{"formula": "titanium(III) oxide", "sg": "C2/c", "xc": "r2SCAN+U+rVV10", "highest magnetic moment on any atom [μ_B]": 0.61, "magnetization [T]": 0.00, "energy by which FM order is favored over the best competing order [meV per magnetic atom]": -108.2}
{"formula": "EuAl2Ge2", "sg": "P-3m1", "xc": "r2SCAN meta-GGA", "highest magnetic moment on any atom [μ_B]": 6.79, "magnetization [T]": 0.73, "magnitude of the spin polarisation of the Fermi-level density of states [%]": 72, "energy by which FM order is favored over the best competing order [meV per magnetic atom]": 0.0, "measured": "saturation moment per atom 1.4 μB (trigonal CaAl2Si2-type, single crystal, 2 K, isothermal magnetization)"}
{"formula": "Mo2KBr7", "sg": "Pmmn", "xc": "r2SCAN+rVV10", "highest magnetic moment on any atom [μ_B]": 1.79, "magnetization [T]": 0.00}
{"formula": "beta-cobalt aluminide", "xc": "r2SCAN meta-GGA", "highest magnetic moment on any atom [μ_B]": 0.59, "magnetization [T]": 0.00, "magnitude of the spin polarisation of the Fermi-level density of states [%]": 0.0, "energy by which FM order is favored over the best competing order [meV per magnetic atom]": -21}